Simulation summary

DFT-LDA run on Ge₅C [P3m1, trigonal], (11-20) facet, 5.7 Å film finished: workfunction = 4.86 eV
DFT (PBE) run on PtCuAl4 [I422], (100) surface, 9.2 Å film finished: workfunction = 4.16 eV
PBE+D3(BJ) run on PdNb₂S₆ [C2/m, monoclinic], 2D sheet, 1 layer finished: workfunction = 5.63 eV
DFT (PBE) run on TaNbC2 [P-6m2], (11-20) surface, 9.2 Å film finished: workfunction = 3.92 eV
DFT (PBE) run on YIn₂N₃ [P-3m1, trigonal], (10-10) facet, 11.8 Å film finished: workfunction = 4.82 eV
DFT (PBEsol) run on Ni₃Ge₂ [P-6m2, hexagonal], (11-20) facet, 5.8 Å film finished: workfunction = 4.82 eV
DFT (PBEsol) run on fcc Pd, (111) facet, 17.9 Å film finished: workfunction = 5.40 eV [experiment: work function = 5.55 eV ((111) face)]
DFT (PBE) run on TiSe [Pnma, orthorhombic], (100) facet, 6.4 Å film finished: workfunction = 4.52 eV